Calculated properties

HfMo₃V₂N₆ (P3m1) by r²SCAN => cell volume per atom 9.8 Å3/atom
Co₅Ni (Cmmm), [100] axis strained uniaxially by +0.8% by SevenNet-0 (machine-learned potential) => cell volume per atom 10.9 Å3/atom
ordered Mg₀.₂₅Hg₀.₅Zn₀.₂₅Te (I4̄) by vdW-DF-C09 => cell volume per atom 32.2 Å3/atom
MgLuPd₄In₂ (R3̄m), [0001] axis strained uniaxially by -0.75% by PET-MAD-S 1.6 (machine-learned potential) => cell volume per atom 17.5 Å3/atom
CdSnZn₂Te₄ (I4̄) by DFT-LDA => cell volume per atom 31.7 Å3/atom
Ti₇In₄ (R3̄m), [0001] axis strained uniaxially by +1% by GGA-PBEsol => cell volume per atom 18.7 Å3/atom
Ti2Si2O7 (C2/m), +1.5% uniaxial strain along [010] by GGA-PBEsol => cell volume per atom 11.0 Å3/atom
C₆HBr₂N₃O₆ (C2), external pressure of 1.5 GPa by PET-OMat-S+D3(BJ) (machine-learned potential) => cell volume per atom 12.6 Å3/atom [experiment: C6HBr2N3O6 (C2) at ambient pressure: volume = 14.61 Å³/atom (296 K, diffraction)]
NbMoSeTe₃ (P6̄m2), [11̄00] axis strained uniaxially by -1.5% by r2SCAN+rVV10 => cell volume per atom 25.0 Å3/atom
WNb₂S₆ (P6̄m2), external pressure of 0.5 GPa by r2SCAN+D3(BJ) => cell volume per atom 19.1 Å3/atom
ordered Sn₀.₅Si₁.₅GeC (Cm), external pressure of 3 GPa by r²SCAN => cell volume per atom 15.6 Å3/atom
Hf₂TeOH₂Br₂ (Pm) by rev-vdW-DF2 => cell volume per atom 19.2 Å3/atom